Computed values

At the PBEsol level, NaCdTeI [#160] (remark: doubtful) shows a hole effective mass (harmonic mean over directions) of 0.406 mₑ.
According to PBEsol, YRh2Ga2 [#69] has a density of states within about 0.4 eV of the Fermi energy of 0.475 states/eV per atom.
According to LDA, Pb3Ge5 [#25] (remark: without LO-TO splitting) has a highest optical phonon frequency at Γ of 249 cm^-1.
At the PBEsol level, Cd5HgS5Se [#156] shows a single-crystal elastic constant C33 of 92.08 GPa, a single-crystal elastic constant C44 of 14.26 GPa, a VRH Poisson's ratio of 0.372, an aggregate compressional wave velocity VP of 3.855 km s⁻¹, an isotropic aggregate VS of 1.741 km s⁻¹ and a Debye temperature from elastic constants of 198.9 K.
According to PBEsol, zinc hexafluorostannate [#148] (+3% biaxial strain in the (0001) plane) has a cell volume per atom of 14.3 Å3/atom. Measurements on unstrained ZnSnF6 (R-3) find a volume of 13.55 Å³/atom (diffraction).
According to vdW-DF-cx, MgCdZn2Te4 [R3m] has a calculated band gap of 1.00 eV.
At the HISS level, BSb [P42/mnm] shows a cell volume per atom of 18.6 Å3/atom.
At the r²SCAN+D3(BJ) level, CuAuIn4 [#123] shows a density of states within about 0.4 eV of the Fermi energy of 0.297 states/eV per atom.
At the PBEsol level, In4PAs3 [#6] shows a bulk modulus of 58 GPa.
According to SevenNet-0 (machine-learned potential), Ta2AgCu5 [#123] has a bulk modulus of 193 GPa.
At the r2SCAN level, Pt3Si [#12] shows a ΔEf of -0.53 eV atom⁻¹. Experimentally, Pt3Si (phase not stated) has a formation enthalpy of -210.9 kJ/mol.
At the PBEsol level, TaRuSb [#216] (+3.6% uniaxial strain along [001]) shows a cell volume per atom of 19.4 Å3/atom.
At the PBEsol level, Mg2Ge2P3As [C2] (remark: doubtful) shows an average electron effective mass of 0.35 mₑ.
At the PBEsol level, CuAu4Sn [#12] (remark: doubtful: the cells may differ in a second way, such as a distortion that only some of them made, so their differences needn't come from the stated change) shows an ω_max(Γ) of the simulation cell of 170.9 cm^-1.
At the MVS level, CuHg2GaSe2S2 [#1] shows an average electron effective mass of 0.11 mₑ.
According to N12, CoAuP [#129] (remark: doubtful: it relaxed to a cell whose proportions differ from the given one's by over 8%) has a density of states within about 0.2 eV of the Fermi energy of 0.939 states/eV per atom, a single-crystal elastic constant C11 of 74.16 GPa, a single-crystal elastic constant C12 of 300.9 GPa, a single-crystal elastic constant C13 of 172.2 GPa, a single-crystal elastic constant C33 of 280.8 GPa and a single-crystal elastic constant C44 of -40.13 GPa.
According to mBEEF, L21 TaFe2Al (+2.4% biaxial strain in the (110) plane, other dimensions held) has an E_strain of 24.00 meV/atom and a mean in-plane stress (negative in compression) of 12.49 GPa.
At the PBEsol+DMFT level, VRhSb [#216] (at 5 GPa) shows a maximum long-time d-shell magnetic moment in the paramagnetic phase of 1.153 μ_B, an instantaneous d-shell moment (maximum over sites) of 2.195 μ_B and a m*/m_band of 2.053.
At the HSE12s level, CoRuAu2 [#119] shows a net magnetization of 1.17 μ_B/atom.
According to PBEsol, Mo4W3Al [#47] (on the lattice of Ta4W3Al) has a calculated band gap of 0.00 eV.
According to PBEsol on HSE06 bands + spin-orbit coupling, Al4P3As [#115] (-1% biaxial strain in the (001) plane) has an electron mobility (strain-plane average, 300 K) of 590.8 cm2/V·s.
At the HSE06 level, Zn4SSeTe2 [#121] shows a ΔEf of -0.73 eV atom⁻¹.
According to PBE0+SOC, Sc2HfO5 [#15] (on the lattice of Lu2HfO5) has a calculated band gap of 6.33 eV.
At the LDA level, Pt3Au2 [#166] shows a density of states within about 0.2 eV of the Fermi energy of 1.016 states/eV per atom.
At the HSE06 level, CaZnGe [P63/mmc] (on the lattice of CaZnSi) shows a density of states within about 0.2 eV of the Fermi energy of 0.144 states/eV per atom.
At the TASK level, HfPb2GeO8 [#71] shows a hole effective mass (harmonic mean over directions) of 1.814 mₑ.
At the WC level, K2Zn2AsSb [#187] shows a ΔEf of -0.37 eV atom⁻¹.
According to BEEF-vdW, ZrTi2CdIn2 [I4/mmm] has a cell volume per atom of 20.3 Å3/atom.
According to PBEsol, VIrPb [#216] has a lowest zone-center optical phonon frequency (negative if imaginary) of 167.7 cm^-1 and a birefringence (ne − no) of 0.000.
According to PBEsol+D3(BJ), Sr5MgSe4S2 [C2/m] (remark: doubtful: it includes the strain energy of another functional's geometry) has a ΔEf of -2.00 eV atom⁻¹.
According to HSEsol, MnPd8 [I4/mmm] has a cell volume per atom of 14.5 Å3/atom.
At the LDA level, SrPdNi [#74] (remark: doubtful: it includes the strain energy of another functional's geometry) shows a ΔEf of -0.33 eV atom⁻¹.